Simulation summary

Sr₂CuO₂Cl (R3̄m)
functional: DFT (r2SCAN)
mean atomic volume: 21.3 Å^3/atom
observed: Sr2CuO2Cl (P3121): volume 21.34 Å³/atom (diffraction)

LaNiH₃ (Pm3̄m)
functional: DFT (r2SCAN)
mean atomic volume: 10.0 Å^3/atom

CsRh₂Bi₂ (I4/mmm)
functional: DFT (r2SCAN)
mean atomic volume: 29.5 Å^3/atom

NaPt₂Zn₃ (P6/mmm)
functional: DFT (PBE)
mean atomic volume: 17.8 Å^3/atom

ArZrCl₃ (P6₃/mmc)
functional: r2SCAN+rVV10
mean atomic volume: 27.9 Å^3/atom

ZrI₂Cl (Cmcm)
functional: r2SCAN+rVV10
mean atomic volume: 34.7 Å^3/atom

TlPt₂Se₃ (P6₃mc)
functional: DFT (r2SCAN)
mean atomic volume: 24.5 Å^3/atom

SrZn₂Ge₂ (I4/mmm)
functional: DFT (r2SCAN)
mean atomic volume: 20.5 Å^3/atom

K₄Ca₃(CO₃)₅ (P6̄2m)
functional: DFT (r2SCAN)
mean atomic volume: 15.2 Å^3/atom

SrPtAs (P6̄m2)
functional: DFT (r2SCAN)
mean atomic volume: 23.6 Å^3/atom

Ca3SbN (P63/mmc)
functional: hybrid DFT (HSE06)
mean atomic volume: 23.4 Å^3/atom
observed: Ca3SbN (Pm-3m): volume 22.87 Å³/atom (diffraction)

ZnCrF₆ (R3̄)
functional: r2SCAN+U
mean atomic volume: 11.9 Å^3/atom